First-principles data

| Crystal | Space group | Case | Functional | Remark | Computed band gap E<sub>g</sub> [eV] | measured |
|---|---|---|---|---|---|---|
| ilmenite TiNiO<sub>3</sub> | R-3 | - | r2SCAN | not the ground state | 2.16 | - |
| tetragonal Al<sub>3</sub>Ru<sub>2</sub>Ti | P4/mmm | - | HSE06 | - | 0.00 | - |
| zincblende ZnSe | - | - | HSE06 | - | 2.43 | band gap 2.67 eV (cubic, 300 K) |
| GaAl4P4N | P1 | - | TPSSh | - | 2.16 | - |
| tetragonal Cu<sub>2</sub>CaSiP | I4mm | - | HISS | - | 0.00 | - |
| monoclinic CdNbBr<sub>4</sub> | C2/m | on the lattice of NbCdI4 | vdW-DF3-opt1 | - | 0.00 | - |
| Bi2WO6 | Aea2 | - | HSE06 | - | 3.30 | - |
| MgSe2 | R-3m | +3.6% biaxial strain in the (0001) plane, other dimensions held | HSE06 | - | 0.85 | - |
| monoclinic GeBiF<sub>5</sub> | C2/c | - | PBEsol | - | 2.87 | - |
| tetragonal ZnRh<sub>3</sub>Ag<sub>2</sub> | P4/mmm | on the lattice of Ag2Cu3Zn | HSE06 | - | 0.00 | - |
| orthorhombic ordered In<sub>0.2</sub>Ga<sub>0.8</sub>As<sub>0.4</sub>Sb<sub>0.6</sub> | Imm2 | +2% biaxial strain in the (001) plane, other dimensions held | PBEsol+D3(BJ) | - | 0.00 | - |
| rhombohedral ordered Ga<sub>0.8</sub>Al<sub>0.2</sub>P<sub>0.2</sub>As<sub>0.8</sub> | R3m | -2.25% biaxial strain in the (0001) plane | HSE06 | - | 1.75 | - |
| hexagonal AgScO<sub>2</sub> | P6<sub>3</sub>/mmc | +1% biaxial strain in the (0001) plane | HSE06 | - | 3.45 | unstrained AgScO2 (R-3m): optical gap 3.8 eV (powder, diffuse reflectance) |
| hexagonal Al<sub>3</sub>Ti<sub>4</sub> | P6/mmm | +1.5% shear strain between [1-100] and [0001] | PBEsol | - | 0.00 | - |
| WS2 | P63mc | on the lattice of SnS2 | HSE06 | - | 0.00 | unstrained WS2 (2H, P63/mmc): band gap 1.35 eV (bulk) |
| hexagonal SnPd<sub>2</sub>La<sub>2</sub>As | P-6m2 | - | PBEsol | - | 0.00 | - |
| β-Ga2O3 | C2/m | - | LDA | - | 2.25 | band gap 4.9 eV (direct) |
| hexagonal PdTaGe | P6<sub>3</sub>mc | - | optB86b-vdW | - | 0.00 | - |
| monoclinic Ac<sub>2</sub>LaNa<sub>3</sub>Te<sub>6</sub> | C2/m | - | HSE06 | - | 2.25 | - |
| BiN2F5 | Immm | +1.2% shear strain between [010] and [100] | r2SCAN+D3(BJ) | - | 3.14 | - |
| cubic BiAlBa<sub>2</sub>O<sub>6</sub> | Fm-3m | - | GW (G₀W₀@HSE06) | - | 2.04 | - |
| orthorhombic Ba<sub>2</sub>Br<sub>5</sub> | Ibam | - | PBEsol | - | 0.00 | - |
| Mg3ScGaO6 | R3m | - | SOGGA | - | 2.72 | - |
| cubic RuMo | Pm-3m | - | revTPSS | - | 0.00 | Mo0.5Ru0.5 (alloy): band gap 0 eV (a metal, no gap) |
| rhombohedral Sn<sub>3</sub>SeS<sub>5</sub> | R3 | - | evGW0@r2SCAN | - | 2.40 | - |
| monoclinic AgBO<sub>2</sub> | C2/c | - | HSE06+D3 | - | 3.26 | - |
| trigonal SnZrS<sub>2</sub>Te<sub>2</sub> | P3m1 | +0.75% uniaxial strain along [11-20] | HSE06+D3(BJ) | - | 0.00 | - |
| ScClBr2 | C2/m | - | LDA | - | 2.59 | - |
| tetragonal Ni<sub>2</sub>TaSi<sub>2</sub> | I4/mmm | - | SG4 | - | 0.00 | - |
| NbWRuCu | Pmm2 | - | HSE06 | - | 0.00 | - |
| hexagonal Al<sub>3</sub>In<sub>2</sub>CuSc<sub>3</sub> | P-62m | - | HSE06 | - | 0.00 | - |
| monoclinic ordered Cd<sub>0.25</sub>Zn<sub>0.5</sub>Hg<sub>0.25</sub>Se<sub>0.25</sub>Te<sub>0.75</sub> | Cm | -1% biaxial strain in the (001) plane | sX-LDA | - | 0.91 | - |